Calculated properties

compound & symmetry & system & theory & remark & result & experimental value \\
\hline
SrZrSb & I4/mmm, tetragonal & - & PBEsol & - & average volume per atom 28.5 Å3/atom & - \\
2H-AgAlO2 & - & +4.5% shear, axes [0001] and [11-20] & r2SCAN & - & theoretical band gap Eg 1.90 eV & unstrained AgAlO2 (Pna21): band gap = 2.83 eV \\
BaNb6O16 & Amm2, orthorhombic & - & HSE06 & - & theoretical lowest direct band-gap energy E_dir 3.828 eV & - \\
IrCo4 & I4/m, tetragonal & - & LDA & doubtful: it includes the strain energy of another functional's geometry & formation energy from the elements 0.05 eV atom⁻¹ & - \\
F & R-3m, rhombohedral & pressure: 6 GPa & r²SCAN+D3(BJ) & doubtful: two programs disagree under rVV10 & directionally averaged hole effective mass (harmonic mean) 2.730 m_e & - \\
Ge6SnTe8 & R-3, rhombohedral & +2.25% shear, axes [11-20] and [0001] & r²SCAN+rVV10 & - & strain energy 0.408 meV/atom; tangential stress 0.194 GPa & - \\
Lu2AsBi & P4/nmm, tetragonal & - & r2SCAN & - & crystal density 8.755 g/cm³; mean nearest-neighbour (NN) spacing 2.779 Å; a-axis length 4.877 Å; unit cell dimension c 10.11 Å; mean distance between the arsenic site and the 5 closest atoms 2.699 Å & - \\
VPt & P4/nmm & - & PBEsol & - & average volume per atom 14.1 Å3/atom & VPt (P4/mmm): volume = 14.08 Å³/atom (diffraction) \\
Sc2PSe & Pmmn, orthorhombic & - & HSE12 & - & electronic density of states near the Fermi level (within about 0.2 eV) 0.232 states/eV per atom & - \\
zinc-blende HgSe & F-43m & - & vdW-DF3-opt1 & - & formation energy from the elements -0.14 eV atom⁻¹ & formation enthalpy = -60 kJ/mol (α, 298.15 K, third-law evaluation, gas flow vapour pressure) \\
MnV5B8 & C2, monoclinic & - & rVV10 & - & electronic density of states near the Fermi level (within about 0.4 eV) 0.471 states/eV per atom; near-EF spin polarization 8.70 %; highest spin magnetic moment among all atomic sites 1.058 μB & - \\
RuAg4Cu5 & P3m1 & - & PET-OMat-S (machine-learned potential) & - & GH 36.92 GPa; VRH-averaged elastic modulus E 100.9 GPa; C11 194.8 GPa; C12 118.3 GPa; C13 81.28 GPa; C33 187.9 GPa & - \\